Simulation summary

[B3PW91] LaSeF (P-6m2): calculated bandgap = 2.61 eV; vs measured: LaSeF (P4/nmm): band gap = 2.3 eV (powder, diffuse reflectance)
[rigid-ion Morse (force field)] Ba3Sr4O7 (Immm), -1.2% uniaxial deformation along [001]: strain energy = 0.617 meV per atom, applied uniaxial stress (σ > 0 for tension) = -0.877 GPa
[HSE06] CdAgGaSe2S (P1), on the lattice of MgAgGaSe2S: mean distance to the closest neighbouring atom = 2.388 angstrom, Cd-site bond length averaged over the 4 nearest neighbours = 2.582 angstrom
[HSE06+D3(BJ)] NbMoSe3Te (P3m1), -3% biaxial strain in the (0001) plane: atomic volume = 19.6 Å³ per atom